Experimentally, unstrained HfO2 (P21/c) has a volume of 11.53 Å³/atom (diffraction). Calculations on ferroelectric orthorhombic HfO$_2$ (-1% uniaxial strain parallel to [100]) with DFT (PBE) yield an average volume per atom of 11.2 A^3/atom.

Calculations on Ba$_2$Li$_2$Mg$_2$O$_5$ (space group P$\bar{3}$m1) with MACE-MPA-0 (machine-learned potential) yield an average volume per atom of 13.4 A^3/atom.

As measured, Ni2Si (P63/mmc) has a volume of 10.51 Å³/atom (diffraction). Calculations on Ni$_2$Si (space group Fm$\bar{3}$m) with GFN1-xTB (tight binding) yield an average volume per atom of 14.1 A^3/atom.

Experiment gives LaScO3 (Pnma) a volume of 13.31 Å³/atom (diffraction). With PET-OMat-S (machine-learned potential), we obtain for LaScO3 (space group P-3m1) an average volume per atom of 14.0 A^3/atom.

Calculations on HfNbV2O8 (space group P2) with CHGNet 0.3.0 (machine-learned potential) yield an average volume per atom of 12.8 A^3/atom.

In experiments on CsH2O4P (P21/m), the volume is 14.67 Å³/atom (diffraction). Calculations on paraelectric CsH$_2$O$_4$P with AM05 yield an average volume per atom of 14.6 A^3/atom.

With DFT (PBEsol), we obtain for CrFeNb$_2$ (space group P4/mmm) an average volume per atom of 14.0 A^3/atom.

As measured, unstrained KYS2 (R-3m) has a volume of 25.54 Å³/atom (293 K, diffraction). With PET-OMat-S (machine-learned potential), we obtain for KYS2 (space group R-3m) (+1% uniaxial strain along [11-20]) an average volume per atom of 26.3 A^3/atom.